First-principles data

1. rhombohedral YIr3 [R-3m]: r2SCAN mass density 15.75 g/cm³, decomposition energy (negative if stable) 12 meV per atom, cohesive energy E_c 7.02 eV/atom, DOS(E_F) 0.91 per eV per atom
2. LiYBe2F8 [I-4m2]: HSE06 calculated lowest direct bandgap 10.59 eV, mass density 3.29 g/cm³, decomposition energy (negative if stable) 22 meV per atom
3. rhombohedral Ca2PH [R-3m]: PBE E_f -0.83 eV/atom
4. tetragonal BaNiGe3 [I4mm]: r2SCAN E_f -0.44 eV/atom
5. monoclinic Bi3Al2Te3I2Br7 [Cm]: rev-vdW-DF2 calculated minimum vertical gap of the isolated monolayer minus its band gap 0.27 eV, IP of the freestanding monolayer 6.07 eV, vacuum level offset ΔE_vac between the two sides of an isolated layer 2.73 eV, calculated band gap increase from bulk to freestanding monolayer -0.87 eV, 2D magnetization M_2D of a freestanding layer 0 μB per nm²
6. Li2CdO2 [Fdd2]: HSE06 calculated lowest direct bandgap 3.24 eV, mass density 4.82 g/cm³
7. BaMg4Si2 [P42/mnm]: PBE E_f -0.23 eV/atom
8. CrI2 [Cmc21]: r2SCAN+rVV10 magnetization M 0.00 μB per atom
9. tetragonal Na2TiN2 [I-42d]: HSE06 calculated energy band gap 3.16 eV
10. rhombohedral Pb2ZnWO6 [R3]: HSE06 calculated lowest direct bandgap 3.97 eV
11. monoclinic KLa2CuS6 [C2/c]: DD-r2SCANH with spin-orbit coupling calculated energy band gap 2.89 eV [observed: band gap = 2.4 eV (powder, 295 K, diffuse reflectance)]
12. Co2NiGa [P4/mmm]: r2SCAN mean atomic volume 11.4 Å3/atom